Simulation summary

Experimentally, bulk Ga2S3 (monoclinic, Cc) has a band gap of 3.05 eV (single crystal, 300 K, thermoreflectance). Within HISS, a free-standing 2D crystal of Ga₂S₃ (space group Cmc2₁) (1 layer) is found to have a calculated band-gap energy of 3.42 eV.
Within TM, Na₂HgSnSe₄ (space group I-4) is found to have a calculated band-gap energy of 1.31 eV.
Measurements on bulk TaB2 (P6/mmm) find a band gap of 0 eV (metallic, no gap). an AlB2-type TaB₂(11-20) slab (6.2 Å film) was studied in DFT (PBEsol), where its calculated band-gap energy equals 0.00 eV.
Within hybrid DFT (HSE06), the (11-20) surface of ZrCuSn (space group P-6m2) (6.6 Å film) is found to have a calculated band-gap energy of 0.00 eV.
HfTi₃C₂N₂ (space group C2/m) was studied in HISS, where its calculated band-gap energy equals 0.00 eV.
Within hybrid DFT (HSE06), a ScZrTe(001) slab (space group P4/nmm) (7.9 Å film) is found to have a calculated band-gap energy of 0.00 eV.
In experiments on ZnSe0.5Te0.5 (alloy, F-43m), the band gap is 2.12 eV. Zn₂SeTe (space group Cm) was studied in HISS, where its calculated band-gap energy equals 2.35 eV.
The (010) surface of CdHg2SeTe2 (space group Cmc21) (3.9 Å film) was studied in hybrid DFT (HSE06), where its calculated band-gap energy equals 1.88 eV.
LaCu₂Zn₄ (space group I4/mmm) was studied in hybrid DFT (HSE06), where its calculated band-gap energy equals 0.00 eV.
Within SCAN+rVV10, the (110) surface of CaLaS2 (space group P4/mmm) (17.2 Å film) is found to have a calculated band-gap energy of 0.00 eV.
Within DFT (r2SCAN), an InGa₃PSb₃(010) slab (space group P1) (8.5 Å film) is found to have a calculated band-gap energy of 1.03 eV.
Within BEEF-vdW, CuAg₂TaSSe₃ (space group Cm) is found to have a calculated band-gap energy of 1.63 eV.